When PrRhIn4 (space group Cmcm) is calculated with r2SCAN+rVV10, the K$_{0}$ is 82 GPa.
We ran r2SCAN meta-GGA on Ba2Bi3 (space group Immm) and found that its K$_{0}$ is 35 GPa.
We ran r2SCAN+rVV10 on Cu2ZnSnTe2Se2 (space group C2) and found that its K$_{0}$ is 60 GPa.
When KAuSn (space group I4/mmm) is calculated with r2SCAN meta-GGA, the K$_{0}$ is 27 GPa.
When γ-CuI (space group F-43m) is calculated with r2SCAN+rVV10, the K$_{0}$ is 47 GPa. Experimentally, it has a bulk modulus of 36.6 GPa (powder, high-pressure neutron diffraction).
When cinnabar-type HgSe (space group P3$_{2}$21) is calculated with r2SCAN+rVV10, the K$_{0}$ is 25 GPa. When HgSe (zincblende, F-43m) is measured, the bulk modulus is 50 GPa.
When MgVO2 (space group R-3m) is calculated with r2SCAN+U, the K$_{0}$ is 175 GPa.
When MnNi$_{3}$Ga (space group C2/c) is calculated with r2SCAN meta-GGA, the K$_{0}$ is 174 GPa.